[r2SCAN+D3(BJ)] PdV2Se6 (C2/m): calculated density = 6.340 g/cm3, mean nearest-neighbour distance = 2.470 Å, lattice parameter along the a axis = 12.96 Å, lattice constant b = 3.415 Å, unit-cell edge length c = 8.310 Å, β (conventional cell) = 103.6 deg
[r²SCAN] Nb3Cr (P4/mmm): formation enthalpy = 0.13 eV atom⁻¹
[PET-OMat-S (machine-learned potential)] WCo2 (#227): K0 = 232 GPa
[r²SCAN] titanium dioxide(B) (#12), -1% uniaxial strain along [100]: volume per atom = 11.9 A^3/atom; vs observed: unstrained TiO2 (P42/mnm): volume 10.41 Å³/atom (diffraction)
[BEEF-vdW] SrCuTeO6 (#162): formation enthalpy = -1.09 eV atom⁻¹
[v2-sregTM] BaMg2La (Fm-3m): near-Fermi-level density of states (DOS, window half-width ≈ 0.2 eV) = 1.100 states/eV per atom, Fermi velocity averaged over the Fermi surface = 3.180 10⁵ m/s
[PBEsol] chromium diarsenide (CrAs2) (#34), at 7.5 GPa: volume per atom = 15.9 A^3/atom
[PET-MAD-S 1.6 (machine-learned potential)] Mg2Cd2S2TeSe (P4/mmm): lowest ω_opt(Γ) (< 0 if imaginary) = -74.45 cm⁻¹
[PBEsol] MoMnCl5 (C2/c): volume per atom = 25.6 A^3/atom
[TASK] boron nitride (BN) (#42): me* = 0.47 mₑ
[LDA] SbTeCl, sheet: in-plane ⟨Y2D⟩ = 32.44 N/m
[PBEsol] Na2InAlTe4 (#82): me* = 0.21 mₑ
[r2SCAN+rVV10] tantalum phosphide (TaP) (#109), +1% uniaxial strain along [001]: strain energy Es = 1.003 meV per atom, applied uniaxial stress (σ > 0 for tension) = 2.217 GPa
[r²SCAN] Ba3Mo2O9 (#166) (remark: doubtful): mh* (harmonic average over directions) = 2.656 mₑ
[PBEsol] copper aluminum oxide (CuAlO2) (#5) (remark: doubtful: the gap is so narrow that the bands may be inverted): mh* (harmonic average over directions) = 4.378 mₑ; vs observed: CuAlO2 (delafossite 3R, R-3m): hole mass 0.9 m_e (single crystal, in the basal plane, 300 K, ARPES)
[vdW-DF3-opt2] Pt2In (#194), at 10 GPa: near-Fermi-level density of states (DOS, window half-width ≈ 0.2 eV) = 0.281 states/eV per atom